First-principles data

Within PBE, Pt1 Re1 (space group #51) is found to have an enthalpy of formation of 0.0 eV atom⁻¹.

Within PBE, L12 scandium trialuminide (space group #221) (under 20 GPa pressure) is found to have a mean atomic volume of 15 Å^3/atom.

Within HSE06@PBE, rhombohedral lanthanum aluminate (space group #167) (under 1.5 GPa pressure) is found to have a theoretical energy gap of 5.9 eV. Experiment gives LaAlO3 (perovskite, R-3c) at ambient pressure a band gap of 5.6 eV.

Al1 Ba1 H1 Si1 (space group #156) was studied in PBE+D3, where its mean atomic volume equals 21 Å^3/atom.

HfNbTiN3 (space group I4mm) (on the lattice of HfZrTiN3) was studied in r²SCAN, where its mean nearest-neighbor separation equals 2.156 Å and its average Nb-site bond length (6 nearest neighbors) equals 2.254 Å.

Within PBEsol, Al1 Ni1 Ru1 (space group #156) (lattice parameters set to NiCuAl values) is found to have a DOS within ~0.2 eV of E_F of 0.869 states/eV per atom, an avg. Fermi velocity v_F of 2.541 10⁵ m/s, a Drude plasma energy ħω_p averaged over directions of 3.557 eV, an unscreened plasma energy in the basal plane of 3.490 eV, a Drude plasma frequency for light polarized along c of 3.686 eV and a ρ × λ (directional average) of 12.07 10⁻¹⁶ Ω m².

Within PBEsol, ordered K0.75Na0.25F (space group #221) (remark: doubtful) is found to have a theoretical energy gap of 5.7 eV.

Within PBE, Ba3Al3Si2GeH3 (space group R3) is found to have a mixing energy relative to BaAlGeH and BaAlSiH in the P3m1 structure of 0.008 meV per atom.

Within GW (G0W0 from LDA), 3C-silicon carbide (uniaxial strain ∥ [001]: -1%) is found to have a theoretical energy gap of 2.1 eV. Experimentally, unstrained SiC (F-43m) has a band gap of 2.3 eV.

Within HSE06@PBE, ordered Rb0.25Li0.75I (space group #221) is found to have a theoretical energy gap of 4.3 eV.

Within PBEsol, ordered Sn0.25Si0.75 (space group #156) (+2% biaxial strain parallel to (0001), zero out-of-plane strain) is found to have a strain-induced change in total energy of 9.823 meV per atom and an average of the two in-plane principal stresses (tension taken as positive) of 3.293 GPa.

sodium bifluoride (space group #140) was studied in HSE06@PBE, where its theoretical smallest valence-to-conduction band gap at the same k-point equals 9.217 eV.